Simulation summary

alpha-Ta
functional: DFT (LDA)
isotropic shear modulus: 68.6 GPa
isotropic Young's modulus: 186 GPa
isotropic Poisson's ratio: 0.358
elastic constant C11: 303 GPa
elastic constant C12: 177 GPa
elastic constant C13: 177 GPa
measured: shear modulus 68.65 GPa, Young's modulus 190 GPa (bcc, 293 K), Poisson's ratio 0.35 (bcc, soft annealed), C11 260.2 GPa (bcc, 298 K), C12 154.46 GPa (cubic, single crystal, 298 K)

LiCrGe2O6 pyroxene
functional: DFT (r2SCAN)
isotropic shear modulus: 63.7 GPa
isotropic Young's modulus: 160 GPa
isotropic Poisson's ratio: 0.252
elastic constant C11: 205 GPa
elastic constant C12: 84.8 GPa
elastic constant C13: 66.0 GPa

CsCl-type NH4Cl (P-43m)
functional: MS2
isotropic shear modulus: 13.8 GPa
isotropic Young's modulus: 35.0 GPa
isotropic Poisson's ratio: 0.274
elastic constant C11: 47.2 GPa
elastic constant C12: 15.1 GPa
elastic constant C13: 15.1 GPa

Ni2SiO4 (Fd-3m)
functional: optB86b-vdW
isotropic shear modulus: 90.2 GPa
isotropic Young's modulus: 237 GPa
isotropic Poisson's ratio: 0.314
elastic constant C11: 344 GPa
elastic constant C12: 146 GPa
elastic constant C13: 146 GPa
measured: shear modulus 106 GPa (spinel, single crystal, 298 K), C11 366 GPa (single crystal, 293 K, Brillouin spectroscopy), C12 155 GPa (spinel, single crystal, 298 K); Ni2SiO4 (olivine, Pnma): Poisson's ratio 0.29 (single crystal, 298 K, Hill average of single-crystal constants, Brillouin scattering)